Simulation summary

Compound, Symmetry, System, experiment, Theory, Remark, Result
HfTa₃Ge₂C₃, "P3m1, #156", -, -, "r2SCAN+rVV10, with faces that a learned potential relaxed and DFT didn't", -, E_form of a 5 nm particle from MLFF-relaxed slabs not re-relaxed in DFT -0.420 eV/atom
Pt₅Sb₃, "Pbam, #55", -, -, r²SCAN, -, calculated E_gap 0.0 eV
stannite-type Cu₂HgGeS₄, -, -, "Cu2HgGeS4 (high-temperature orthorhombic, Pmn21): band gap = 1.6 eV", HSE06, -, calculated minimum vertical gap between the valence and conduction bands 1.09 eV
EuTa7O19, P321, -, -, r²SCAN, -, theoretical density 8.51 g/cm³; energy above the convex hull of competing phases -10 meV atom⁻¹; atomisation energy per atom 7.28 eV/atom
V₁₆N₁₇, "P-6m2, #187", -, -, r²SCAN, the magnetic order is undecided, largest atomic magnetic moment 0.23 μ_B; μ_0M_s 0.03 T; absolute spin polarisation at the Fermi level 46 %; min(E_non-FM) − EFM 0.0 meV per magnetic atom
TeSe₅, "C2, #5", -, -, r2SCAN+rVV10, -, average volume per atom 28 Å^3/atom
Ba₂Fe₂SiO₇, "P2₁, #4", -, -, r2SCAN+U, -, shear modulus 37 GPa; Young's modulus E 97 GPa
Ce₂Y₂FeCo₃Si₄, "Cmm2, #35", -, -, r²SCAN, -, average volume per atom 18 Å^3/atom
Zr₄AlC₂, "Cmcm, #63", (023) facet, -, r²SCAN, -, surface energy per unit area 1.9 J m⁻²
CoRuSbTe₃, "P2₁, #4", "(10-2) facet, non-spin-polarized", -, r2SCAN+rVV10, -, surface energy per unit area 1.1 J m⁻²
CsAgTe, "Pmma, #51", -, -, r2SCAN+rVV10, -, net magnetic moment μ 0.0 Bohr magnetons per atom
Lu₄Ir₂N, "Fd-3m, #227", -, -, r²SCAN, -, theoretical density 14.14 g/cm³; energy above the convex hull of competing phases 126 meV atom⁻¹; atomisation energy per atom 6.29 eV/atom; total density of states (TDOS) at EF 0.65 per eV per atom
LaTa₂W₂O₁₁ClF, "P2₁/m, #11", -, -, r2SCAN+D4, -, theoretical density 6.65 g/cm³; energy above the convex hull of competing phases 127 meV atom⁻¹; total density of states (TDOS) at EF 0.25 per eV per atom
La₂Pa₂TiN₅, "Immm, #71", -, -, r²SCAN, -, formation energy per atom -1.6 eV/atom
Pt4Au3In, P4/mmm, -, -, r²SCAN, -, average volume per atom 17 Å^3/atom
ScSbO4, I41/a, -, -, "r2SCAN+rVV10, averaged at 300 K", -, ⟨mh*⟩ 1.84 m0
MgB₇, "Imma, #74", -, "band gap = 1.9 eV (single crystal, UV-vis spectroscopy)", HSE06, -, calculated E_gap 2.1 eV
LuAlO3, Pnma, interstitial H, -, r²SCAN, -, H binding energy (one added atom) -3.53 eV; relaxation volume of one H interstitial 3.0 Å^3; change in total magnetic moment of the cell on adding one H atom 1 μ_B
LaBiOS₂, "P4/nmm, #129", "neutral V_S defect, sulfur-rich environment", -, r2SCAN+rVV10, -, formation energy 1.7 eV
Rh₂InGa, "P4/mmm, #123", -, -, r²SCAN, -, net magnetic moment μ 0.0 Bohr magnetons per atom
Co₃PtCu₂, "P-3m1, #164", -, -, r²SCAN, -, average volume per atom 12 Å^3/atom
Ag₁₈AuHg₃In₆, "P6₃/m, #176", -, -, r²SCAN, -, formation energy per atom 0.0 eV/atom
AlHfTaN₄, "P2₁/c, #14", -, -, r²SCAN, -, average volume per atom 10 Å^3/atom
Pd₂PtS, "Cmcm, #63", -, -, r²SCAN, -, shear modulus 43 GPa; Young's modulus E 118 GPa